DFT results

LiCeCu2P2 (space group P-3m1), (11-20) surface, 7.9 Å film by LDA → work function Φ 3.57 eV
D019 Ti3Sn (10-11) (space group P6_3/mmc, no. 194), film 10.3 angstroms in thickness by PBEsol → work function Φ 3.54 eV
Zr6C3O2 (110) (space group C2/m, no. 12), film 9.4 angstroms in thickness by HSE06 → work function Φ 3.20 eV
NaCl-type InSe (001), film 11.6 angstroms in thickness by LDA → work function Φ 4.58 eV [measured: InSe (R3m): work function 4.5 eV ((001) face, XPS secondary-electron cutoff)]
ScZrZn2 (110) (space group Fm-3m, no. 225), film 4.7 angstroms in thickness by HSE12s+SOC → work function Φ 3.42 eV
B19 TiPt (110) (space group Pmma, no. 51), film 5.9 angstroms in thickness by HSE06 → work function Φ 4.20 eV
NaCrF6 (001) (space group Fm-3m, no. 225), film 12.2 angstroms in thickness by LDA (remark: doubtful) → work function Φ 7.57 eV
MoRhP (010) (space group Pnma, no. 62), film 3.9 angstroms in thickness by r2SCAN → work function Φ 4.40 eV